DFT results

rSCAN run on chalcopyrite CuGaS2 (I-42d) finished: atomic volume = 18.7 Å^3/atom [experiment: volume = 18.72 Å³/atom (diffraction)]
GGA-PBEsol run on rutile HfO2, +1.2% strain applied along the [100] axis (remark: without LO-TO splitting) finished: ω_max(Γ) = 794 cm-1 [experiment: unstrained HfO2 (P21/c): highest zone-centre phonon = 773 cm⁻¹ (Raman scattering)]
GGA-PBE run on HfZr3N4 (P4/mmm, no. 123), (001) in-plane biaxial strain of -1.2% (remark: doubtful) finished: ΔE vs. the undeformed cell = 6.828 meV per atom
r²SCAN run on HfZr2N3 (Cmmm, no. 65) finished: density of states within about 0.4 eV of the Fermi energy = 0.301 states/eV per atom
GGA-PBEsol run on InGa3AlP5 (R3m, no. 160) finished: compression modulus = 80 GPa
LDA run on ScGe2SbSe5 (P3m1, no. 156) (remark: doubtful) finished: electron effective mass m* = 0.54 m₀
WC run on β-TaRu finished: density of states within about 0.2 eV of the Fermi energy = 1.493 states/eV per atom, Fermi-surface average of v_F = 3.487 10⁵ m/s
GGA-PBEsol run on LiVF3 (R-3, no. 148), (0001) in-plane biaxial strain of +0.5% finished: a = 4.853 angstrom, cell parameter along the c axis = 15.01 angstrom, density ρ = 3.739 g/cm3, average nearest-neighbor distance = 1.935 angstrom, shortest center-to-vertex distance in the Li coordination polyhedron = 1.904 angstrom, longest Li bond length in the first coordination shell = 2.129 angstrom
PBE+D3(BJ) run on Al3PAs2 (P3m1) finished: c13 = 40.85 GPa, c33 = 152.4 GPa, c44 = 37.23 GPa, ν (Hill average) = 0.270, H_V (empirical estimate) = 6.404 GPa, aggregate compressional wave velocity V_P = 6.385 km s⁻¹
LDA run on Ga3AlP2As2 (Pm), -0.8% biaxial strain in the (001) plane finished: ΔE vs. the undeformed cell = 1.458 meV per atom, average in-plane stress (tensile positive) = -1.423 GPa
LDA run on cubic perovskite CaTiO3 finished: frequency of the lowest Γ-point optical mode (negative values denote imaginary frequencies) = -146.9 cm-1
PET-MAD-S 1.6 (machine-learned potential) run on MgZn2-type ScRe2 finished: atomic volume = 17.0 Å^3/atom [experiment: volume = 17.23 Å³/atom (diffraction)]
GGA-PBE run on B2NP (P3m1, no. 156) finished: a = 2.897 angstrom, cell parameter along the c axis = 4.871 angstrom, density ρ = 3.123 g/cm3, average nearest-neighbor distance = 1.699 angstrom
HSE06@PBE run on ZnTe (F-43m), -1% biaxial strain in the (001) plane finished: calculated electronic band gap = 1.92 eV [experiment: unstrained ZnTe (cubic, F-43m): band gap = 2.25 eV (300 K)]
GGA-PBEsol run on TiTa2Nb2N5 (I4/mmm, no. 139) finished: atomic volume = 10.3 Å^3/atom
GGA-PBE run on In3GaNAs3 (Pm, no. 6) (remark: doubtful) finished: Hill-averaged shear modulus G_H = 30.53 GPa, Hill-averaged Young's modulus = 78.57 GPa, ν (Hill average) = 0.287, H_V (empirical estimate) = 4.611 GPa, aggregate compressional wave velocity V_P = 4.272 km s⁻¹, transverse wave speed c_T in a polycrystalline solid = 2.337 km s⁻¹